{"formula": "Ga2AlAs3", "sg": "Imm2, #44", "case": "+3% biaxial strain in the (001) plane", "xc": "PBEsol", "calculated minimum direct band gap [eV]": 0.445}
{"formula": "Ba4Hf3ZrS12", "sg": "P-1, #2", "case": "-1% uniaxial strain along [001]", "xc": "mBJ", "calculated minimum direct band gap [eV]": 1.897}
{"formula": "NaSr2LaTi4O12", "sg": "P-42m", "case": "+1.6% biaxial strain in the (001) plane, other dimensions held", "xc": "PBE", "calculated minimum direct band gap [eV]": 1.795}
{"formula": "anatase-type tin dioxide", "xc": "PBEsol+D3", "calculated minimum direct band gap [eV]": 1.726, "expt.": "SnO2 (P42/mnm): band gap = 3.6 eV (0 K)"}
{"formula": "Sn3S2Se4", "case": "two-dimensional structure, +1.6% biaxial strain in its plane", "xc": "HSE06", "calculated minimum direct band gap [eV]": 1.630}
{"formula": "α-Si3N4", "sg": "P31c", "case": "-2.4% biaxial strain in the (10-10) plane, other dimensions held", "xc": "HSE06@PBE", "calculated minimum direct band gap [eV]": 6.045, "expt.": "unstrained Si3N4 (P31c): optical gap = 5.6 eV (powder, diffuse reflectance edge)"}
{"formula": "KMgLaMoO6", "sg": "F-43m, #216", "xc": "PBE0@PBE", "calculated minimum direct band gap [eV]": 4.553}
{"formula": "Sc3In2N5", "sg": "Immm, #71", "xc": "HSE06", "calculated minimum direct band gap [eV]": 2.303}
{"formula": "wurtzite SiGe", "sg": "P63mc", "xc": "GW (G₀W₀@PBEsol)", "calculated minimum direct band gap [eV]": 1.024}
{"formula": "Al4P3As", "sg": "Amm2", "case": "+2.4% uniaxial strain along [010]", "xc": "PBEsol", "calculated minimum direct band gap [eV]": 1.170}
{"formula": "Ge2SSe", "case": "two-dimensional structure, +2% biaxial strain in its plane", "xc": "WC", "calculated minimum direct band gap [eV]": 1.284}
{"formula": "LuGa2AlO6", "sg": "R3, #146", "xc": "r2SCAN0", "calculated minimum direct band gap [eV]": 6.640}